DFT results

At the PET-MAD-S 1.6+D3(BJ) (machine-learned potential) level, In2Ga3PAs4 (R3m, #160) shows a shear modulus (Hill average) of 34.52 GPa, a Young's modulus (Hill average) of 87.61 GPa, an elastic constant C11 of 113.7 GPa, an elastic constant C12 of 39.45 GPa, an elastic constant C13 of 33.03 GPa and an elastic constant C33 of 130.3 GPa.
According to DFT (LDA), CdAlInTe4 (I-4, #82) has a mean electron effective mass of 0.12 m_e.
According to SevenNet-l3i5 (machine-learned potential), Cu2NCl (P42) has a lowest optical phonon at the zone centre (negative if imaginary) of -48.95 cm⁻¹.
According to PBE+D3(BJ), Ga2TeSe (P-6m2, #187) has a volume of 27 Å³/atom.
At the PBE+D3(BJ) level, Ga2Se2Te (R-3m, #166) shows a volume of 23 Å³/atom. Measurements on Ga2Se2Te (I41md) find a volume of 28.26 Å³/atom (diffraction).
At the revPBE level, tetragonal Pt2Si shows a volume of 16 Å³/atom. Experiment gives Pt2Si (I4/mmm) a volume of 15.49 Å³/atom (diffraction).
At the DFT-PBE level, NiCu (P-6m2, #187) (-3% biaxial strain in the (0001) plane) (remark: doubtful) shows a density of states within about 0.2 eV of the Fermi level of 1.151 states/eV per atom.
According to DFT (LDA), WO2Cl (P4/mmm, #123) (remark: doubtful) has a lattice constant a of 3.746 Å.
At the DFT-PBE level, NiTi (P21/m, #11) (-4.5% biaxial strain in the (010) plane) (remark: without LO-TO splitting) shows a highest zone-center phonon frequency of 268 cm-1.
At the DFT-PBEsol level, Sr3SiSe (P3m1, #156) (at 2 GPa) shows a calculated band gap of 0.4 eV.
According to DFT-PBEsol, TaV3O8 (Cmmm) (+1.6% biaxial strain in the (100) plane) has a largest spin moment on one atom of 1.340 μB, an energy relative to the unstrained cell of 9.048 meV/atom and a mean in-plane stress, positive in tension of 8.822 GPa.
According to GFN1-xTB (tight binding), SiSn (C2/c, #15) (+1% biaxial strain in the (001) plane) has an energy relative to the unstrained cell of 1.382 meV/atom and a mean in-plane stress, positive in tension of 0.844 GPa.
At the vdW-DF-cx level, HfAl (P-6m2, #187) (-2% uniaxial strain along [1-100]) shows a volume of 19 Å³/atom.
According to PBE+D3(BJ), SnMgS2 (I4mm, #107) has a hole mass (harmonic mean over directions) of 0.338 m_e, a shear modulus (Hill average) of 19.65 GPa, a Young's modulus (Hill average) of 52.76 GPa and a Poisson's ratio (Hill average) of 0.343.
According to MACE-MPA-0 (machine-learned potential), PbSrZr2O6 (Cm, #8) has a volume of 15 Å³/atom.
At the PET-OMat-S (machine-learned potential) level, C2Si (P3m1) (remark: without LO-TO splitting) shows a highest zone-center phonon frequency of 1094 cm-1.